DFT results

* Al2NP (P3m1), sheared by +4.5% between the [0001] and [1-100] axes: PBEsol calculated band gap 0.00 eV
* SnSSe (P2/m), +3% strain along the [001] axis, no transverse cell relaxation: PBE+D3 calculated band gap 0.62 eV; vs expt.: SnSSe (alloy, P-3m1): band gap 1.59 eV (nanostructure, diffuse reflectance)